Computed values

compound & symmetry & system & theory & calculated min. direct gap [eV] & measured \\
\hline
B3 AlP & - & biaxial ε$_∥$ = +2.4%, (001) plane & PBE & 2.919 & unstrained AlP (zincblende, F-43m): smallest direct gap = 3.62 eV (300 K, excitonic gap, photoluminescence) \\
rutile MgF$_2$ & P4$_2$/mnm & - & B3LYP & 9.585 & band gap = 12.2 eV \\
wurtzite AlN & P63mc & -1% biaxial strain in the (0001) plane & GW (G₀W₀@PBE) & 5.988 & unstrained AlN (P63mc): band gap = 6.0 eV (direct) \\
NaSbF$_6$ & Fm$\bar{3}$m & -1.5% uniaxial deformation along [111] & HSE06@PBE & 7.710 & - \\
wurtzite BP & P6$_3$mc & at 4 GPa & PBEsol & 2.696 & BP (F-43m): smallest direct gap = 4.25 eV (film, photo- and electroreflectance) \\
BaAgAs & P6$_3$/mmc & - & B3PW91 & 0.941 & - \\
ordered Sc$_{0.5}$Al$_{0.5}$N & P$\bar{4}$m2 & at the lattice parameters of GaAlN$_2$ & PBEsol & 2.826 & - \\
beta-SiC & - & - & PBE0 & 6.709 & smallest direct gap = 6.0 eV (cubic, 300 K) \\